Calculated properties

* antifluorite Na2Se (Fm-3m), -1.5% uniaxial strain along [001]: GW (G0W0 from PBE) theoretical band gap 3.64 eV
* lithium fluoride (LiF), -0.5% biaxial strain in the (111) plane: revPBE electron effective mass 0.90 electron masses
* AlNbRhRu (P4mm): r2SCAN+D3(BJ) density of states within about 0.2 eV of the Fermi level 0.592 states/eV per atom, mean Fermi velocity 4.380 10⁵ m/s
* sodium chloride (NaCl): LDA shear modulus (Hill average) 17.75 GPa, Young's modulus (Hill average) 44.96 GPa, elastic constant C11 70.50 GPa, elastic constant C12 12.99 GPa, elastic constant C44 12.71 GPa; vs experiment: shear modulus = 14.5 GPa (rocksalt), Young's modulus = 40 GPa (polycrystal, hot forged), C11 = 48.7 GPa (cubic, single crystal, 298 K), C12 = 12.8 GPa (293 K), C44 = 12.8 GPa (cubic, single crystal, 298 K, adiabatic)
* gallium arsenide (GaAs), +1.2% uniaxial strain along [110]: PET-OMat-S (machine-learned potential) volume 24.0 Å³ per atom; vs experiment: unstrained GaAs (F-43m): volume = 22.59 Å³/atom (diffraction)
* B2NP (Cm), -1.5% uniaxial strain along [010]: r2SCAN+D3(BJ) volume 9.5 Å³ per atom
* Be3HgS4 (P-43m): PBEsol bulk modulus 86 GPa
* Ti2RuCu (P4mm): PET-OMAD-S (machine-learned potential) bulk modulus 158 GPa
* cubic cadmium selenide (F-43m), +2.4% biaxial strain in the (111) plane, other dimensions held: LDA electron effective mass 0.04 electron masses; vs experiment: CdSe (F-43m): electron mass = 0.119 m_e (film, doped, 10.5 nm, 4.2 K, cyclotron resonance)
* vacancy-ordered double perovskite cesium tin(IV) chloride (Fm-3m), -0.5% biaxial strain in the (001) plane: AM05 electron effective mass 0.66 electron masses
* IrZr2 (I4/mcm): PBEsol volume 19.7 Å³ per atom
* NbWGe4 (P4/mmm): PBEsol phonon-limited resistivity at 300 K 18.7 μΩ cm